First-principles data

compound, symmetry, system, method, remark, result, lab value
Ir₃Si₅, "P2₁/c, monoclinic", "silicon vacancy, site 4e at 0.26 0.51 0.71, in the growth that favours it most", r2SCAN with HSE06 band edges, -, formation energy for E_F in the middle of the band gap 1.56 eV, -
NaCuZrS3, Cmcm, "Na on Cu's site, in the growth that favours it most", r2SCAN with HSE06 band edges, -, formation energy E_f of the defect with charge +2 for a Fermi level at the top of the valence band 3.08 eV; formation energy E_f of the defect with charge 0 for a Fermi level at the top of the valence band 2.09 eV, -
Ca₂TiSnSi₂O₁₀, "P1̄, triclinic", "tin vacancy, in the growth that favours it most", r2SCAN with HSE06 band edges, -, formation energy E_f of the defect with charge -4 for a Fermi level at the top of the valence band 16.46 eV, -
(201̄)-oriented Ba₂Sb₂O₂Se₃ surface, "C2/m, monoclinic", "outermost layer Se, subsurface Sb", r2SCAN+rVV10, -, surface energy σ 0.41 J/m2, -
MgCdTe₂, "I4̄2d, tetragonal", "tellurium vacancy, in the growth that favours it most", r2SCAN+rVV10 with HSE06 band edges, further charges may be stable, formation energy E_f of the defect with charge +2 for a Fermi level at the top of the valence band -0.02 eV; formation energy E_f of the defect with charge +1 for a Fermi level at the top of the valence band 1.53 eV; formation energy E_f of the defect with charge 0 for a Fermi level at the top of the valence band 2.15 eV; formation energy E_f of the defect with charge -1 for a Fermi level at the top of the valence band 4.34 eV; formation energy E_f of the defect with charge -2 for a Fermi level at the top of the valence band 6.45 eV, -
C₁₃H₁₂Br₂N₄OPb, "P1̄, triclinic", -, r2SCAN+rVV10, -, heat of formation -0.14 eV per atom, -
bixbyite Sc₂O₃, -, pair made of a silicon dopant on a scandium site and a hydrogen interstitial defect, HSE06, -, total spin moment for q = +2 0 μ_B; total spin moment for q = 0 0 μ_B; total spin moment for q = -2 0 μ_B, -
HfTe₃, "P2₁/m, monoclinic", -, r2SCAN+rVV10, -, interlayer d-spacing of the bulk 10.09 angstrom; nearest atom-pair distance across the interlayer gap 4.17 angstrom, -
Sr₂V₀.₄₆₇Rh₀.₅₃₃O₄, "I4/mmm, tetragonal", configurationally random alloy, r2SCAN+U, -, average magnitude of the local Rh spin moment (atomic spheres) 0.13 μ_B; average magnitude of the local V spin moment (atomic spheres) 0.10 μ_B, -
Au₃NbTe₄, "P4̄3m, cubic", -, r2SCAN+rVV10 with HSE06 band edges, -, p-type doping limit above the VBM -0.40 eV; n-type Fermi-level limit below the conduction band edge 0.79 eV, -
La₃CuGeSe₇, "P6₃, hexagonal", lanthanum antisite on the copper site, r2SCAN+rVV10 with HSE06 band edges, further charges may be stable, transition level (2+/0) above E_v 1.88 eV; transition level (2+/0) below E_c 0.27 eV, -
half-Heusler LiAlGe, -, nitrogen dopant on a germanium site, r2SCAN with HSE06 band edges, -, donor level (+/0) above E_v 0.28 eV; donor level (+/0) below E_c 0.14 eV, -
Ca4Ir0.5Pt0.5O6, R-3c, random alloy, r²SCAN, -, ⟨d_NN(Ir–O)⟩ 2.03 angstrom; ⟨d_NN(Pt–O)⟩ 2.03 angstrom, -
(001)-oriented In₂TiO₅ surface, "Pnma, orthorhombic", "outermost layer O, subsurface O and Ti", r²SCAN, -, occupied surface-state energy relative to the VBM 0.43 eV; direction-averaged surface stress (tensile positive) 1.4 N/m, -
chalcopyrite AgAlS₂, -, aluminum antisite on the sulfur site, r2SCAN with HSE06 band edges, further charges may be stable, emission FWHM at 300 K for hole capture in charge state 0 0.33 eV, -
Li₄Ca₂MgSi₂N₆, "C2/m, monoclinic", "nitrogen vacancy, site 8j at 0.18 0.14 0.25", r2SCAN with HSE06 band edges, further charges may be stable, acceptor level (0/-) above E_v 3.87 eV; acceptor level (0/-) below E_c 0.72 eV; transition level (-/3-) above E_v 4.08 eV; transition level (-/3-) below E_c 0.51 eV, -
ScGa₇N₈, "Cm, monoclinic", "neutral gallium vacancy, site 2a at 0.5 0 0.0, Ga-rich", r²SCAN, -, formation enthalpy 7.30 eV, -
SrSn2Cl6·5H2O, C2/c, Er on Sn's site, HSE06, 4f levels left out, transition level (+/-) above E_v 3.30 eV; transition level (+/-) below E_c 1.52 eV, -
Zn₂SnSiP₄, "I4̄, tetragonal", "antimony dopant on a tin site, in the growth that favours it most", r2SCAN with HSE06 band edges, -, formation energy for E_F in the middle of the band gap 1.07 eV, -
Ta₄AlC₃ MAX phase, -, -, r²SCAN, -, average volume per atom 12.8 Å3/atom, "volume = 12.64 Å³/atom (293 K, diffraction)"
chalcopyrite MgGeSb₂, -, arsenic dopant on a germanium site, r2SCAN+rVV10 with HSE06 band edges, -, "E_ZPL (hole capture, initial charge 0) 0.54 eV; Franck–Condon shift for hole capture at charge 0 0.09 eV; PL peak position for radiative hole capture by the 0 charge state 0.45 eV; emission FWHM at 300 K for hole capture in charge state 0 0.16 eV", -
(001)-oriented CrB-type PrNi surface, -, "outermost layer PrNi, subsurface PrNi", r²SCAN, -, surface energy σ 1.11 J/m2, -
L21 Co₂FeGe, -, "neutral cobalt vacancy, Co-rich", r²SCAN, -, formation energy before relaxation 1.01 eV; change in total magnetization -3 μ_B, -
Li₅ReO₆, "C2/m, monoclinic", small electron polaron, r²SCAN, -, E_trap 0.51 eV; energy level below the conduction band minimum 1.44 eV; distortion energy E_dist 0.93 eV; activation energy for hopping 0.16 eV, -